DFT results

Task: estimate the HSE06 hybrid DFT result for In4SrBaS4Se4 in C222 (at 4 GPa).
Answer: cell volume per atom 26.3 Å³/atom

Task: estimate the r2SCAN+D3(BJ) result for SnBr2I2 in C2/c (at 1.5 GPa).
Answer: cell volume per atom 36.3 Å³/atom

Q: What does SevenNet-0 (machine-learned potential) give for ZnSc3C in Pm-3m?
A: The cell volume per atom is 18.2 Å³/atom.

Q: What does HSE06 hybrid DFT give for Ga2In4AsP3Sb2 in P1?
A: The cell volume per atom is 27.0 Å³/atom.

Q: What does HSE06 hybrid DFT give for Ga3InNP2As in Pmm2?
A: The cell volume per atom is 19.5 Å³/atom.

Task: estimate the DFT (PBEsol) result for spinel CdIn2O4 in Fd-3m.
Answer: cell volume per atom 13.9 Å³/atom
Measurements on CdIn2O4 (Fd-3m) find a volume of 13.75 Å³/atom (diffraction).

Q: What does rVV10 give for CBiO3 in R-3m?
A: The cell volume per atom is 13.9 Å³/atom.

Task: estimate the DFT (PBEsol) result for CdMgSeS in Pmm2 (-0.75% (001) biaxial strain).
Answer: cell volume per atom 19.9 Å³/atom

Task: estimate the PET-MAD-S 1.6 (machine-learned potential) result for SnGe7Pb4 in P3m1.
Answer: cell volume per atom 30.1 Å³/atom

Q: What does r2SCAN meta-GGA give for AlGa4In2P7 in Imm2 (-1% axial strain in the [100] direction)?
A: The cell volume per atom is 21.7 Å³/atom.

Q: What does DFT-LDA give for MoSc2B6 in P6/mmm?
A: The cell volume per atom is 8.9 Å³/atom.

Task: estimate the optB86b-vdW result for YScIn2N4 in P4/mmm (+3.6% biaxial strain in the (001) plane).
Answer: cell volume per atom 13.6 Å³/atom

Q: What does optB88-vdW give for ZnCuTiGe in Pmmm?
A: The cell volume per atom is 14.5 Å³/atom.

Q: What does vdW-DF3-opt1 give for cuprous oxide in Pn-3m (at 8 GPa)?
A: The cell volume per atom is 12.0 Å³/atom.
As measured, Cu2O (Pn-3m) at ambient pressure has a volume of 12.96 Å³/atom (diffraction).

Task: estimate the r2SCAN meta-GGA result for In4AsSb3 in Pmm2 (+2% (001) biaxial strain).
Answer: cell volume per atom 34.0 Å³/atom

Task: estimate the DFT (PBEsol) result for ScAl2N3 in P3m1 (at 4 GPa).
Answer: cell volume per atom 11.4 Å³/atom

Task: estimate the r2SCAN meta-GGA result for In4Y3LaO12 in Pm.
Answer: cell volume per atom 13.2 Å³/atom

Q: What does rev-vdW-DF2 give for Al2LuSi2 in P-3m1?
A: The cell volume per atom is 19.2 Å³/atom.

Q: What does DFT (PBEsol) give for AlB3Sb2As2 in Cm?
A: The cell volume per atom is 17.9 Å³/atom.

Task: estimate the MACE-MPA-0 (machine-learned potential) result for Ba2RuInO6 in Fm-3m (remark: not the ground state).
Answer: cell volume per atom 14.4 Å³/atom
Measurements on Ba2RuInO6 (P-3m1) find a volume of 14.34 Å³/atom (diffraction).

Q: What does TM give for In2LiSbTe2 in I-4m2?
A: The cell volume per atom is 32.9 Å³/atom.

Q: What does vdW-DF-C09 give for WYMgCaO6 in Cm?
A: The cell volume per atom is 12.5 Å³/atom.

Task: estimate the DFT (PBEsol) result for Cd3PBrI2 in Pm (-0.75% axial strain in the [010] direction).
Answer: cell volume per atom 34.2 Å³/atom

Task: estimate the HSE12s result for GaW2 in I4/mcm.
Answer: cell volume per atom 15.1 Å³/atom